K2BeO2 (space group P2_1/c)
functional: r2SCAN meta-GGA
atomic volume: 15.9 Å³/atom

KMgP (space group P4/nmm)
functional: HSE06 hybrid DFT
atomic volume: 24.9 Å³/atom

rock-salt ZnO (space group Fm-3m)
functional: r2SCAN meta-GGA
atomic volume: 9.7 Å³/atom
experiment: ZnO (P63mc): volume = 11.90 Å³/atom (293 K, diffraction)

Ba2LuSbO6 (space group Fm-3m)
functional: r2SCAN0
atomic volume: 14.4 Å³/atom

Sr2ZnOsO6 (space group P2_1/c)
functional: r2SCAN meta-GGA
atomic volume: 12.4 Å³/atom

bismuth tungsten oxide (Bi2WO6) (space group C2/m)
functional: r2SCAN+rVV10
atomic volume: 13.7 Å³/atom
experiment: volume = 14.40 Å³/atom (diffraction)

TiRu3O8 (space group Immm)
functional: r2SCAN meta-GGA
atomic volume: 10.6 Å³/atom

Ag2WSe4 (space group I-42m)
functional: vdW-DF-cx
atomic volume: 25.9 Å³/atom

Ga2SiS (space group I-42d)
functional: r2SCAN meta-GGA
atomic volume: 21.5 Å³/atom

Na2TlCl3 (space group Pmc2_1)
functional: optB86b-vdW
atomic volume: 25.5 Å³/atom

ZrMo2B2 (space group P4/mbm)
functional: r2SCAN meta-GGA
atomic volume: 12.4 Å³/atom

Hg2ZnTe3 (space group Cc)
functional: r2SCAN+rVV10
atomic volume: 32.3 Å³/atom